[DFT (PBEsol)] ordered TiSi0.5Ge0.5O4 (space group Immm, #71), +1.5% biaxial strain in the (001) plane, other dimensions held: hole conductivity effective mass (directional harmonic mean) = 1.669 m0, strain energy = 8.532 meV/atom, average of the two in-plane principal stresses (tension taken as positive) = 9.861 GPa
[DFT (PBEsol)] ZrTa2NbN4 (space group P2/m, #10): heat of formation = -1.34 eV per atom
[SevenNet-l3i5 (machine-learned potential)] Al2NP (space group P3m1), +0.5% biaxial strain in the (0001) plane: strain energy = 0.447 meV/atom, average of the two in-plane principal stresses (tension taken as positive) = 0.976 GPa
[r2SCAN meta-GGA] YInN2 (space group R-3m, #166): electron effective mass = 0.19 m0
[PBE+D3(BJ)] CdAl2SnO6 (space group P-3m1, #164): density = 5.396 g/cc, mean nearest-neighbour distance = 1.924 Å, cell parameter a = 3.188 Å, c lattice constant = 13.32 Å, mean distance between the cadmium site and the 6 closest atoms = 2.279 Å
[DFT (PBEsol)] AuTe2I (space group Pmma, #51), +1.2% biaxial strain in the (001) plane: cell volume per atom = 30.2 A^3/atom; vs measured: unstrained AuTe2I (Pmma): volume = 30.24 Å³/atom (diffraction)
[DFT (PBE)] CdSnO2, freestanding sheet: E_vac − E_CBM = 3.27 eV
[DFT (PBEsol)] La2Bi (space group I4/mmm, #139): N(E) within ~0.2 eV of EF = 1.341 states/eV per atom
[DFT (PBEsol)] LiO3Cl (space group Pnma, #62): electron effective mass = 2.30 m0
[MACE-MPA-0 (machine-learned potential)] Sc4C3N (space group Pm-3m, #221): wavenumber of the lowest-lying optical phonon at the Brillouin zone centre (negative if imaginary) = 144.5 cm⁻¹
[DFT (PBEsol)] ordered In0.25Ga0.5Sc0.25N (space group P3m1, #156), +1% uniaxial strain along [0001], other dimensions held: mean nearest-neighbour distance = 2.006 Å, shortest Ga nearest-neighbour distance = 1.945 Å, largest Ga–ligand distance in the first coordination shell = 2.023 Å
[DFT (PBE)] Ni5Co3Al8 (space group Pmmm, #47): N(E) within ~0.4 eV of EF = 0.468 states/eV per atom, degree of spin polarisation around EF = 2.71 %, maximum spin magnetic moment on a single atom = 0.694 μB